We ran PET-OMat-S (machine-learned potential) on LaCuNb2O7Cl in P4/mmm and found that its cell volume per atom is 15.2 A^3/atom.
We ran TM on MgAuSb in F-43m (+2% biaxial strain in the (001) plane) and found that its cell volume per atom is 22.5 A^3/atom.
When tetragonal Sr<sub>5</sub>CaCd<sub>4</sub> in P4/mmm (ε<sub>biax</sub> = -2% in the (001) plane) is calculated with SevenNet-0 (machine-learned potential), the cell volume per atom is 36.5 A^3/atom.
As measured, unstrained ZnTe (F-43m) has a volume of 28.22 Å³/atom (diffraction). When hexagonal ZnTe in P6<sub>4</sub>22 (ε<sub>biax</sub> = -1.2% in the (11-20) plane) is calculated with r2SCAN, the cell volume per atom is 25.5 A^3/atom.
We ran MACE-MPA-0 (machine-learned potential) on Ca4Bi4O8IBr3 in Cm (-1.5% biaxial strain in the (010) plane) and found that its cell volume per atom is 20.8 A^3/atom.
When rhombohedral Bi<sub>3</sub>SbSeTe<sub>5</sub> in R3m (under 2 GPa) is calculated with GFN1-xTB (tight binding), the cell volume per atom is 28.3 A^3/atom.
We ran r2SCAN on orthorhombic Ir<sub>2</sub>PtNi in Pmm2 and found that its cell volume per atom is 13.6 A^3/atom.
When trigonal SrPbTeO<sub>6</sub> in P312 is calculated with HSE06, the cell volume per atom is 15.2 A^3/atom.
We ran HSE06 on Al5NiIrRu3 in P4mm, tetragonal and found that its cell volume per atom is 12.9 A^3/atom.
When Y6WO12 (R-3) at ambient pressure is measured, the volume is 13.48 Å³/atom (diffraction). We ran r2SCAN on rhombohedral Y<sub>6</sub>WO<sub>12</sub> in R-3 (under 8 GPa) and found that its cell volume per atom is 12.9 A^3/atom.
We ran HSE06 on Ca2CrP3 in P-1 (-1% biaxial strain in the (001) plane) and found that its cell volume per atom is 20.0 A^3/atom.
In the lab, unstrained Ca3SiO (Pnma) shows a volume of 20.98 Å³/atom (diffraction). When Ca3SiO in Imma (+0.5% uniaxial strain along [010]) is calculated with HSE06, the cell volume per atom is 21.0 A^3/atom.
We ran PET-OMat-S+D3(BJ) (machine-learned potential) on trigonal Al<sub>2</sub>TeO<sub>6</sub> in P-31m and found that its cell volume per atom is 9.4 A^3/atom.
Experiment gives Fe2O3 (R-3c) a volume of 10.06 Å³/atom (diffraction). When post-perovskite Fe<sub>2</sub>O<sub>3</sub> is calculated with r2SCAN, the cell volume per atom is 9.6 A^3/atom.
When SrCu2O2 in I41/amd (+1% biaxial strain in the (001) plane) is calculated with rigid-ion Morse (force field) (remark: doubtful: it relaxed to a cell whose proportions differ from the given one's by over 8%), the cell volume per atom is 13.9 A^3/atom.
When MnVB6 in Cm is calculated with HSE06, the cell volume per atom is 7.6 A^3/atom.
When Ba2MgS2Br2 in I4/mmm (+2.4% biaxial strain in the (001) plane) is calculated with HSE06, the cell volume per atom is 30.3 A^3/atom.
When tetragonal Al<sub>7</sub>PSb<sub>6</sub> in I-4m2 is calculated with PBEsol, the cell volume per atom is 27.9 A^3/atom.
When tetragonal SrIr<sub>2</sub>P<sub>2</sub> in I4/mmm (uniaxially strained by +3% along [110]) is calculated with HSE06, the cell volume per atom is 18.7 A^3/atom.
We ran r2SCAN on rhombohedral WNb<sub>2</sub>Co in R-3m and found that its cell volume per atom is 16.1 A^3/atom.
We ran rVV10 on monoclinic Ti<sub>2</sub>ZrMoS<sub>8</sub> in P2/m (uniaxially strained by -2.25% along [100]) and found that its cell volume per atom is 19.9 A^3/atom.
When monoclinic Ag<sub>2</sub>HgSnS<sub>2</sub>Se<sub>2</sub> in Cm is calculated with TM, the cell volume per atom is 25.9 A^3/atom.
As measured, unstrained TiO2 (Pnma) has a volume of 11.43 Å³/atom (diffraction). We ran SevenNet-0 (machine-learned potential) on ramsdellite-type TiO<sub>2</sub> (ε<sub>biax</sub> = +2% in the (100) plane) and found that its cell volume per atom is 12.1 A^3/atom.
We ran SCAN+rVV10 on rhombohedral Ti<sub>2</sub>PtNiSi<sub>2</sub> in R3m (uniaxially strained by -1.2% along [11-20]) and found that its cell volume per atom is 15.2 A^3/atom.
Measurements on C2H5Cl (P21/c) find a volume of 11.05 Å³/atom (120 K, diffraction). When monoclinic C<sub>2</sub>H<sub>5</sub>Cl in P2<sub>1</sub>/c is calculated with LDA, the cell volume per atom is 8.6 A^3/atom.
When trigonal PtCo<sub>2</sub>Pd in P3m1 is calculated with EAM (force field), the cell volume per atom is 13.1 A^3/atom.
We ran r2SCAN on monoclinic Hf<sub>3</sub>TiRh<sub>4</sub>As<sub>4</sub> in Pm and found that its cell volume per atom is 15.9 A^3/atom.
We ran r2SCAN+rVV10 on monoclinic Pb<sub>4</sub>Bi<sub>4</sub>Se<sub>5</sub>Te<sub>5</sub> in Pm (ε<sub>biax</sub> = +0.8% in the (001) plane) and found that its cell volume per atom is 32.0 A^3/atom.
Experiment gives NaNbS2 (P63/mmc) a volume of 17.81 Å³/atom (diffraction). We ran PBEsol on NaNbS2 in P-6m2 and found that its cell volume per atom is 17.6 A^3/atom.
We ran PBEsol on triclinic Ag<sub>2</sub>CdMg<sub>3</sub>Ga<sub>2</sub>S<sub>8</sub> in P1 (under 8 GPa) and found that its cell volume per atom is 20.0 A^3/atom.
When hexagonal MoNi<sub>7</sub> in P-6m2 (ε<sub>biax</sub> = -0.5% in the (0001) plane) is calculated with PET-OMat-S (machine-learned potential), the cell volume per atom is 11.2 A^3/atom.
We ran PBEsol on BaZnCu2P2 in P-3m1 and found that its cell volume per atom is 17.4 A^3/atom.